DFT results

| Compound | Symmetry | Case | lab value | Theory | Remark | Result |
|---|---|---|---|---|---|---|
| Al3TeSe2 | C2/m | - | - | rev-vdW-DF2 | - | mean atomic volume 27.5 Å³ per atom |
| Fe$_6$InSi | P-6m2 | - | - | PET-OMat-S (machine-learned potential) | - | Voigt–Reuss–Hill shear modulus 50.91 GPa; isotropic Young's modulus in the Voigt–Reuss–Hill (VRH) scheme 135.2 GPa; elastic stiffness c11 202.2 GPa; elastic stiffness c12 105.0 GPa; elastic stiffness c13 78.97 GPa; elastic stiffness c33 252.9 GPa |
| CsKZn2P2 | P-3m1 | on the lattice of CsKZn2As2 | - | PBEsol | - | Voigt–Reuss–Hill shear modulus 22.79 GPa; isotropic Young's modulus in the Voigt–Reuss–Hill (VRH) scheme 52.75 GPa; elastic stiffness c11 78.48 GPa; elastic stiffness c12 12.29 GPa; elastic stiffness c13 4.74 GPa |
| SnHfGe$_2$ | Pmc2$_1$ | - | - | r²SCAN | - | volumetric mass density 7.613 g/cm³; average distance from each atom to its closest neighbor 2.688 Å; cell length a 4.314 Å; cell length b 8.045 Å; unit-cell parameter c 5.561 Å; mean bond length between the Hf site and its 4 nearest neighbours 2.709 Å |
| Nb$_3$GaN | Cmcm | - | - | SCAN+rVV10 | - | D(E) averaged from about 0.2 eV below to about 0.2 eV above E$_F$ 0.461 states/eV per atom |
| MnCo$_3$Ga$_2$ | P-3m1 | - | - | MACE-MPA-0 (machine-learned potential) | - | formation energy -0.27 eV atom⁻¹ |
| ordered In$_{0.5}$Ga$_{0.5}$N | R-3m | - | In0.5Ga0.5N (alloy, wurtzite, P63mc): band gap = 1.75 eV (film, 295 K, optical absorption) | evGW0@r2SCAN | - | theoretical min. direct gap 1.499 eV |
| Mg3Y3RhAgCu | P-6 | - | - | PBEsol | - | mean atomic volume 21.2 Å³ per atom |
| CuAsTe | Pbcn | - | - | r2SCAN+rVV10 | - | formation energy -0.04 eV atom⁻¹ |
| ordered Mg$_{0.2}$Cd$_{0.8}$S$_{0.4}$Se$_{0.6}$ | R3m | - | - | PBEsol | - | electron effective mass m* 0.10 m_e |
| Ta$_3$Ti$_2$W$_3$ | Immm | -1.6% uniaxial strain along [001] | - | HSE06 | - | mean atomic volume 16.8 Å³ per atom |
| rhombohedral BiFeO3 | R3c | +3.6% shear strain between [0001] and [11-20] | BiFeO3 (R3c): ordered moment = 3.9 μB (for Fe, give or take 0.2, including the spin that spreads onto neighbouring oxygen, at 5 K, by inelastic neutron scattering, on a single crystal) | PBEsol | - | directionally averaged hole effective mass (harmonic mean) 2.660 m_e; largest atomic spin magnetic moment 3.515 Bohr magnetons; E(ε) − E(0) 1.772 meV atom⁻¹; shear stress 1.296 GPa |
| Hf$_6$NO | R-3 | - | - | vdW-DF-cx | doubtful: it includes the strain energy of another functional's geometry | formation energy -1.32 eV atom⁻¹ |
| Ag$_2$CuPO$_4$ | P1 | +1.6% uniaxial strain along [001] | - | BEEF-vdW | - | mean atomic volume 14.0 Å³ per atom |
| YSc$_4$InN$_6$ | P3m1 | - | - | PBEsol | - | electron effective mass m* 0.33 m_e |
| Cs3OsO4 | I4/mmm | - | - | WC | - | D(E) averaged from about 0.2 eV below to about 0.2 eV above E$_F$ 0.663 states/eV per atom; spin polarisation in the vicinity of the Fermi level 99.27 %; largest atomic spin magnetic moment 0.355 Bohr magnetons |
| NiPt$_2$Cu$_3$ | Pmmm | - | - | PBEsol | - | volumetric mass density 14.14 g/cm³; average distance from each atom to its closest neighbor 2.555 Å; cell length a 2.678 Å; cell length b 3.541 Å; unit-cell parameter c 7.923 Å; mean bond length between the Ni site and its 12 nearest neighbours 2.636 Å |
| ordered CuInS$_{1.5}$Te$_{0.5}$ | C2 | - | - | PBEsol | - | mean atomic volume 22.7 Å³ per atom |
| Ca$_2$BO$_3$F | R-3c | - | - | HSE06 | - | theoretical min. direct gap 5.098 eV; Voigt–Reuss–Hill shear modulus 9.19 GPa; isotropic Young's modulus in the Voigt–Reuss–Hill (VRH) scheme 26.14 GPa; elastic stiffness c11 83.37 GPa; elastic stiffness c12 42.06 GPa; elastic stiffness c13 43.54 GPa |
| RbKH2S2O6 | P1 | +3% uniaxial strain along [001], other dimensions held | - | HSE06 | - | theoretical energy gap 6.42 eV |
| RuCo$_4$Cu$_4$ | I4/mmm | - | - | SevenNet-l3i5 (machine-learned potential) | - | elastic stiffness c44 119.1 GPa; Poisson's ratio ν$_H$ in the Hill approximation 0.360; longitudinal wave speed c$_L$ in a polycrystal 5.843 km s⁻¹; S-wave velocity of the polycrystalline material 2.735 km s⁻¹; Debye temperature from elastic constants 405.4 K |
| Al$_2$Te$_3$ | I4$_1$md | +3.6% uniaxial strain along [110] | - | SG4 | - | mean atomic volume 34.4 Å³ per atom |
| chalcopyrite AgAlS$_2$ | - | +2% biaxial strain in the (100) plane | unstrained AgAlS2 (chalcopyrite, I-42d): a = 5.707, c = 10.28 Å (298 K), density = 3.93 g/cm³ (298 K) | HSE06 | - | unit-cell parameter c 10.59 Å; volumetric mass density 3.817 g/cm³; average distance from each atom to its closest neighbor 2.346 Å; shortest S–neighbor distance in the first coordination shell 2.265 Å; maximum distance from S to its first-shell neighbors 2.591 Å; lattice strain Δd/d$_0$ of the (100) planes -2.572 % |
| Mn2CoSn | F-43m | at 15 GPa | Mn2CoSn (F-43m) at ambient pressure: saturation moment per atom = 0.745 μB (polycrystal, 5 K, SQUID) | LAK | - | net magnetic moment μ 2.21 μB/atom |